Computed values

Formula, Symmetry, System, Method, Remark, Result, lab value
MnPtNi₆, P4/mmm, -, DFT (PBEsol), -, energy of formation -0.05 eV/atom, -
MnVO4, Cmcm, +1.5% uniaxial strain along [100], DFT-LDA, -, net moment 0.34 μB/atom, -
WS₂, -, "2D slab, in-plane strain: -1%, biaxial", hybrid DFT (HSE06), -, electron affinity 3.61 eV, -
CsCl-type CoSi, Pm-3m, -, hybrid DFT (HSE06), -, largest spin moment on one atom 1.017 μB, -
W₂Mo₂S₅Se₃, -, "2D slab, +2.4% in-plane uniaxial strain perpendicular to the shortest lattice vector", PET-MAD-S 1.6+D3(BJ) (machine-learned potential), -, "energy relative to the unstrained cell 6.606 meV/atom; uniaxial stress, positive in tension 2.910 N/m", -
FeSi-type RuSi, -, -, DFT (PBE), -, volume 13.3 Å³/atom, -
rock-salt NaI, -, 2 GPa, DFT (PBE), -, volume 31.4 Å³/atom, NaI (Fm-3m) at ambient pressure: volume 33.90 Å³/atom (diffraction)
Cs₂Au₂I₃Cl₃, Fmm2, "uniaxial ε_[001] = -3.6%, ε⊥ = 0", DFT (PBE), -, mean electron mass 0.21 m_e, -
Pd, Fm-3m, "+2% biaxial strain in the (001) plane, other dimensions held", GFN1-xTB (tight binding), -, "energy relative to the unstrained cell 12.34 meV/atom; mean in-plane stress, positive in tension 5.401 GPa", -
Heusler MnNi₂Ge, Fm-3m, -, DFT (PBE), -, density 8.308 g/cm³; mean distance to the nearest neighbour 2.515 Å; lattice constant a 5.807 Å; mean distance from the Ni site to its 8 nearest neighbours 2.515 Å, "a = 5.822 Å (L2_1 Heusler, cubic, 300 K, x-ray diffraction)"
HGaO₂, Pmn2₁, with the lattice vectors of HInO₂, DFT (PBEsol), -, mean distance to the nearest neighbour 1.453 Å; mean distance from the Ga site to its 6 nearest neighbours 2.162 Å, -
Zr₂Sn₂S₇Se, P3m1, -, PBE+D3(BJ), -, hole mass (harmonic mean over directions) 0.304 m_e, -
NbRh, Pmma, under uniaxial strain of -1% in the [010] direction, SCAN, -, density of states within about 0.2 eV of the Fermi level 0.867 states/eV per atom; mean Fermi velocity 4.361 10⁵ m/s, -
CaCN₂, R-3m, -, GW (G0W0 from PBE), -, theoretical band gap 5.41 eV, -
Ru₄CuAl₅, P-6m2, -, DFT (PBEsol), -, energy of formation -0.38 eV/atom, -
MgZnO₂, R-3m, "(0001) plane strained biaxially by +2%, remaining dimensions unchanged", WC, doubtful, hole mass (harmonic mean over directions) 1.150 m_e, -